Crystal, Symmetry, System, Method, Remark, Result, observed
Tl2ZrSe3, P21/m, -, PET-OMAD-S (machine-learned potential), -, E_form -0.87 eV/atom, -
rock salt baria, -, "Zr_Ba, 1 in 16", r²SCAN, doubtful, total magnetic moment per cell 0.419 μB; maximum local spin moment 0.008 μB, -
Ga₃PSb₂, "R3, no. 146", "V_Sb⁰ (site 2 of 2), 24-atom cell, from the pure elements", SCAN+rVV10, doubtful: it includes the strain energy of another functional's geometry, energy of formation 2.10 eV, -
ZrTa2WC4, I-4m2, -, GGA-PBEsol, -, bulk modulus B0 327 GPa, -
NaZn2AlSeS3, Cm, -, GGA-PBEsol, -, mean nearest-neighbour (NN) distance of zinc for a coordination number of 4 2.384 Å, -
KMgCuS₂, "P2/c, no. 13", "Cu_Mg⁰, 40-atom cell, from the pure elements", r2SCAN+D3(BJ), doubtful: it includes the strain energy of another functional's geometry, energy of formation 3.10 eV, -
Sr₆Rh₂Ag, "P3̄1m, no. 162", -, r²SCAN, -, V/N 38.9 Å^3/atom, -
BaCu2In, R-3m, "(11-20) surface, 4.5 Å film", PET-OMat-S (machine-learned potential), -, γ_surf 0.64 J m-2, -
TaWMoSe6, Cm, "sheet, 2 layers", rVV10, -, work function Φ 5.46 eV, -
Zr₄TiC₅, "R3̄m, no. 166", "Nᵢ⁰, 30-atom cell, from the pure elements", OFR2, doubtful: it includes the strain energy of another functional's geometry, energy of formation 1.85 eV, -
MgZrPd, "P31m, no. 157", "Pd_Mg⁰, 27-atom cell", mBEEF, -, density of states within about 0.4 eV of the Fermi energy 0.787 states/eV per atom, -
IrCuAl₂, "Cmme, no. 67", "Al_Cu⁰, 32-atom cell", HSE, -, density of states within about 0.4 eV of the Fermi energy 0.170 states/eV per atom, -
TaWMoP₃, "P6̄m2, no. 187", -, optB88-vdW, -, density of states within about 0.4 eV of the Fermi energy 0.434 states/eV per atom, -
NaNiO2, P21/c, "(010) surface, 7.5 Å film", r²SCAN, -, density of states within about 0.2 eV of the Fermi energy 0.259 states/eV per atom; spin polarization near the Fermi level 99.84 %; maximum local spin moment 1.498 μB, -
CaPtPdGa2, I-4m2, -, SCAN+rVV10, -, density of states within about 0.4 eV of the Fermi energy 0.432 states/eV per atom, -
BaMgTe2O7, Ama2, -, HSE, -, unit-cell edge length a 5.558 Å; length of lattice vector b 15.41 Å; unit cell dimension c 7.304 Å, "a = 5.558, b = 15.215, c = 7.307 Å (296 K, diffraction, on the paper's own axes)"